Crystal, Symmetry, Theory, Result, measured
hexagonal HfB₂, -, revTPSS, aggregate shear modulus 261 GPa; isotropic Young's modulus 591 GPa; isotropic transverse contraction ratio 0.131; elastic stiffness c11 629 GPa; elastic stiffness c12 65.2 GPa; elastic stiffness c13 135 GPa, "shear modulus = 228 GPa, Young's modulus = 480 GPa (hexagonal), Poisson's ratio = 0.12 (AlB2 type)"
sursassite Mn₂Al₃Si₃O₁₁(OH)₃, -, r²SCAN+D4, aggregate shear modulus 85.4 GPa; isotropic Young's modulus 215 GPa; isotropic transverse contraction ratio 0.258; elastic stiffness c11 238 GPa; elastic stiffness c12 96.6 GPa; elastic stiffness c13 87.9 GPa, -
langasite-type Ca₃Ga₃TaSi₂O₁₄, -, SCAN, aggregate shear modulus 40.7 GPa; isotropic Young's modulus 109 GPa; isotropic transverse contraction ratio 0.343; elastic stiffness c11 166 GPa; elastic stiffness c12 84.3 GPa; elastic stiffness c13 81.3 GPa, "C11 = 152 GPa (langasite type, single crystal, 298 K, resonance-antiresonance), C12 = 83.15 GPa (4.2 K, ultrasonic pulse-echo), C13 = 70.6 GPa (4.2 K, ultrasonic pulse-echo)"
CoS₂, No. 205, BEEF-vdW, aggregate shear modulus 63.1 GPa; isotropic Young's modulus 158 GPa; isotropic transverse contraction ratio 0.254; elastic stiffness c11 181 GPa; elastic stiffness c12 69.9 GPa; elastic stiffness c13 69.9 GPa, -
NbSe3, P21/m, AM05, aggregate shear modulus 12.3 GPa; isotropic Young's modulus 29.6 GPa; isotropic transverse contraction ratio 0.200; elastic stiffness c11 4.5 GPa; elastic stiffness c12 2.8 GPa; elastic stiffness c13 9.1 GPa, "Young's modulus = 250 GPa (298 K, along chain axis, vibrating reed)"
1T-TiSe₂, -, MS2, aggregate shear modulus 17.6 GPa; isotropic Young's modulus 41.7 GPa; isotropic transverse contraction ratio 0.189; elastic stiffness c11 103 GPa; elastic stiffness c12 20.0 GPa; elastic stiffness c13 4.5 GPa, "C11 = 120 GPa (trigonal, single crystal, inelastic neutron scattering), C12 = 42 GPa"
zinc-blende ZnSe, F-43m, LDA, aggregate shear modulus 31.1 GPa; isotropic Young's modulus 81.6 GPa; isotropic transverse contraction ratio 0.310; elastic stiffness c11 97.2 GPa; elastic stiffness c12 58.6 GPa; elastic stiffness c13 58.6 GPa, "shear modulus = 29.1 GPa, Young's modulus = 67 GPa (polycrystal, standard CVD), Poisson's ratio = 0.28 (polycrystal, CVD), C11 = 85 GPa (cubic, single crystal, 298 K), C12 = 48.81 GPa (cubic, single crystal, 298 K, constant E)"
wurtzite-derived BeSiN₂, -, r2SCAN, aggregate shear modulus 187 GPa; isotropic Young's modulus 444 GPa; elastic stiffness c11 524 GPa; elastic stiffness c12 123 GPa; elastic stiffness c13 79.4 GPa; elastic stiffness c33 541 GPa, -
dhcp La, -, r²SCAN+rVV10, aggregate shear modulus 13.4 GPa; isotropic Young's modulus 33.7 GPa; isotropic transverse contraction ratio 0.260; elastic stiffness c11 42.8 GPa; elastic stiffness c12 18.4 GPa; elastic stiffness c13 9.9 GPa, "shear modulus = 14.9 GPa (dhcp), Young's modulus = 37.9 GPa, Poisson's ratio = 0.28 (polycrystal, 295 K)"
alpha-Ca, -, LDA, aggregate shear modulus 7.00 GPa; isotropic Young's modulus 18.7 GPa; isotropic transverse contraction ratio 0.338; elastic stiffness c11 23.7 GPa; elastic stiffness c12 17.1 GPa; elastic stiffness c13 17.1 GPa, "shear modulus = 7.5 GPa (fcc), Young's modulus = 21 GPa (fcc), Poisson's ratio = 0.31 (polycrystal, 295 K), C11 = 28 GPa, C12 = 18.2 GPa"
hexagonal close-packed Tm, -, optB88-vdW, aggregate shear modulus 31.1 GPa; isotropic Young's modulus 76.9 GPa; isotropic transverse contraction ratio 0.235; elastic stiffness c11 89.6 GPa; elastic stiffness c12 28.2 GPa; elastic stiffness c13 26.2 GPa, "shear modulus = 30.4 GPa, Young's modulus = 75.8 GPa, Poisson's ratio = 0.213 (polycrystal, 295 K), C11 = 92.5 GPa (ultrasonic velocities at room temperature), C12 = 33.5 GPa (ultrasonic velocities at room temperature)"
CoPdO₂ delafossite, -, vdW-DF3-opt2, aggregate shear modulus 88.8 GPa; isotropic Young's modulus 235 GPa; isotropic transverse contraction ratio 0.321; elastic stiffness c11 325 GPa; elastic stiffness c12 128 GPa; elastic stiffness c13 141 GPa, -
monoclinic InTaO₄, -, vdW-DF-cx, aggregate shear modulus 70.5 GPa; isotropic Young's modulus 187 GPa; isotropic transverse contraction ratio 0.325; elastic stiffness c11 253 GPa; elastic stiffness c12 151 GPa; elastic stiffness c13 148 GPa, -
Ni₃₁Si₁₂, No. 150, vdW-DF3-opt2, aggregate shear modulus 67.3 GPa; isotropic Young's modulus 182 GPa; isotropic transverse contraction ratio 0.355; elastic stiffness c11 312 GPa; elastic stiffness c12 172 GPa; elastic stiffness c13 152 GPa, Ni31Si12 (P321): Young's modulus = 177 GPa (average in polycrystalline thin film)
YCrO4, I41/amd, revPBE, aggregate shear modulus 43.4 GPa; isotropic Young's modulus 116 GPa; isotropic transverse contraction ratio 0.331; elastic stiffness c11 184 GPa; elastic stiffness c12 48.5 GPa; elastic stiffness c13 79.7 GPa, -
PdCrO₂, No. 166, r²SCAN+rVV10, aggregate shear modulus 72.1 GPa; isotropic Young's modulus 193 GPa; isotropic transverse contraction ratio 0.336; elastic stiffness c11 261 GPa; elastic stiffness c12 111 GPa; elastic stiffness c13 144 GPa, -